Calculated properties

Within r2SCAN meta-GGA, La2Co3NiB4 (space group C222) is found to have a magnetic moment of 0.00 μB/atom.
Within r2SCAN meta-GGA, tetragonal Sc₂InN₃ (scandium indium nitride) (space group I4/mmm, tetragonal) is found to have a magnetic moment of 0.00 μB/atom.
Within r2SCAN+rVV10, Hf4S5 (space group I4/m) is found to have a formation energy of -1.61 eV/atom.
monoclinic CuBaB₂O₅ (space group C2, monoclinic) was studied in r2SCAN+U, where its volume equals 13.2 Å³/atom. Experiment gives it a volume of 13.04 Å³/atom (diffraction).
Within r2SCAN meta-GGA, monoclinic Ca-Mo-Fe compound CaMoFe (space group P2₁/m, monoclinic) is found to have a density of 5.21 g/cm³, an energy above competing phases of 362 meV/atom, a cohesive energy of 3.76 eV/atom and a states at Fermi level of 0.84 per eV per atom.
GdB2C (space group P42/mbc) was studied in r2SCAN meta-GGA, where its formation energy equals -0.55 eV/atom.
orthorhombic CoF₂ (cobalt fluoride) (space group Pbcn, orthorhombic) was studied in r2SCAN+U, where its largest atomic moment equals 2.64 μB, its magnetisation equals 0.00 T and its lead of parallel spins over the best other order equals -14 meV per magnetic atom. In experiments on CoF2 (P42/mnm), the ordered moment is 2.57 μB (for Co, at a low temperature).
tetragonal La₄Co₃RhGe₄ (lanthanum cobalt rhodium germanide) (space group P4̄2m, tetragonal) was studied in r2SCAN meta-GGA, where its volume equals 21.3 Å³/atom.
NaCu2O2 (space group Pnma) was studied in r2SCAN meta-GGA, where its bulk modulus equals 74 GPa.
monoclinic RuLaSiO₅ (space group P2₁, monoclinic) (no spin) was studied in r2SCAN meta-GGA, where its formation energy equals -2.62 eV/atom.
Within r2SCAN+rVV10, Cu4(SO4)Te (space group P213) is found to have a calculated band gap of 1.30 eV.
orthorhombic PtZrO₄ (platinum zirconium oxide) (space group Cmmm, orthorhombic) was studied in the learned potential PET-MAD, at its own relaxed structure and not DFT's, where its volume in a learned potential, at its own relaxed structure equals 11.93 Å³ per atom, its formation energy in a learned potential, at its own relaxed structures equals -2.097 eV per atom and its energy above rivals in a learned potential, at its own relaxed structures equals 84 meV per atom.